Calculated properties

With MACE-MPA-0 (machine-learned potential), we obtain for AgHg2LaBi2 in P-3m1 an average volume per atom of 28.0 Å³ per atom.
Calculations on Föppl-structure dilithium peroxide with GGA-PBEsol yield a harmonic mean of the directional hole effective masses of 2.781 m₀ and a median optical excitation energy of 9.274 eV.
With PBEsol+D3(BJ)+SOC, we obtain for Na5NpO6 in C2/m (+2.25% biaxial strain parallel to (100)) an average volume per atom of 12.6 Å³ per atom. In experiments on unstrained Na5NpO6 (C2/m), the volume is 13.07 Å³/atom (298 K, diffraction).
With rSCAN, we obtain for GaAlSe2 in I4/mcm (+0.5% biaxial strain parallel to (001)) an average volume per atom of 23.8 Å³ per atom.